Calculated properties

ordered HfGe0.5Si0.5O4 (I-4) (under biaxial strain of -2% in the (100) plane) was studied in MACE-MPA-0 (machine-learned potential), where its volume equals 10.0 Å³ per atom.
Within GGA-PBE, CoSO4 (Cmcm) (spins alternating (001) planes) is found to have a volume of 11.6 Å³ per atom. In experiments on CoSO4 (Pnma), the volume is 11.45 Å³/atom (diffraction).
Within PBE+D3(BJ), Ca4PSbO (I4mm) (under biaxial strain of -0.8% in the (001) plane) is found to have a volume of 23.1 Å³ per atom.
Within vdW-DF-C09, zinc-blende GaBi is found to have a volume of 32.6 Å³ per atom.
Within PET-OMAD-S+D3(BJ) (machine-learned potential), ordered Sc0.6Al0.4N (R-3m) (under biaxial strain of -1.2% in the (0001) plane) is found to have a volume of 9.6 Å³ per atom.
Within GGA-PBEsol, Sr2CrTiO6 (Fm-3m) is found to have a volume of 11.3 Å³ per atom.
CoZn5O6 (P3m1) (under biaxial strain of -1% in the (0001) plane) was studied in rigid-ion Morse (force field), where its volume equals 11.6 Å³ per atom.
Within GGA-PBEsol, CoAl7 (P2/m) (under biaxial strain of +1.5% in the (001) plane) is found to have a volume of 15.1 Å³ per atom.
Sr2HfZrO6 (P4/mmm) was studied in GGA-PBE, where its volume equals 14.4 Å³ per atom.
Al5InN6 (P31m) was studied in PET-OMAD-S (machine-learned potential), where its volume equals 11.2 Å³ per atom.
CaZn2Sb2 (P-3m1) was studied in PET-MAD-S 1.6 (machine-learned potential), where its volume equals 25.4 Å³ per atom. Experimentally, it has a volume of 25.50 Å³/atom (diffraction).
Within MS2, HgIn (R-3m) is found to have a volume of 24.1 Å³ per atom. When it is measured, the volume is 24.12 Å³/atom (diffraction).